HSE06 hybrid DFT run on SrZn₂Sn₂ (P2₁/m) finished: average volume per atom = 25 Å³ per atom
BLYP run on ZnO (I4/m) finished: average volume per atom = 15 Å³ per atom [lab value: ZnO (P63mc): volume 11.90 Å³/atom (293 K, diffraction)]
r2SCAN+SOC run on UCdO4 (R-3m), +1.5% biaxial strain in the (0001) plane finished: average volume per atom = 13 Å³ per atom [lab value: unstrained UCdO4 (Cmmm): volume 14.09 Å³/atom (diffraction)]
r2SCAN+SOC run on Cu3Ag3Sn2Bi2 (Pm) finished: average volume per atom = 20 Å³ per atom
DFT (PBEsol) run on manganese carbodiimide (P6̄m2) finished: average volume per atom = 11 Å³ per atom
DFT (PBEsol) run on Ti5CN4 (R-3m) finished: average volume per atom = 9 Å³ per atom
DFT (PBEsol) run on fcc platinum, -1.2% axial strain in the [001] direction finished: average volume per atom = 15 Å³ per atom [lab value: unstrained Pt (Fm-3m): volume 15.09 Å³/atom (diffraction)]
DFT-LDA run on tantalum phosphide (I4₁md), -1% axial strain in the [001] direction finished: average volume per atom = 15 Å³ per atom
PET-OMat-S (machine-learned potential) run on LaCe₂Fe₃Ge₉ (Fmm2), (001) in-plane biaxial strain of +1% finished: average volume per atom = 19 Å³ per atom
LAK run on Sc₃InO (Pm3̄m) finished: average volume per atom = 18 Å³ per atom
HSE06 hybrid DFT run on Rh₃ReAs₄ (Pm), (001) in-plane biaxial strain of +1% finished: average volume per atom = 15 Å³ per atom
PET-OMAD-S (machine-learned potential) run on ordered Ge₀.₅Sn₀.₅S₀.₂₅Te₀.₆₂₅Se₀.₁₂₅ (P2/m) finished: average volume per atom = 26 Å³ per atom
r2SCAN meta-GGA run on W2CoAl3 (R-3m) finished: average volume per atom = 14 Å³ per atom
DFT (PBEsol) run on CaH2 (P42/mnm) finished: average volume per atom = 15 Å³ per atom [lab value: CaH2 (Pnma): volume 12.25 Å³/atom (150 K, diffraction)]
HSE06 hybrid DFT run on Nb₈Ni₃Pd (C2/m) finished: average volume per atom = 16 Å³ per atom
DFT (PBEsol) run on Cd₆HfO₈ (Fm3̄m), P = 2 GPa finished: average volume per atom = 14 Å³ per atom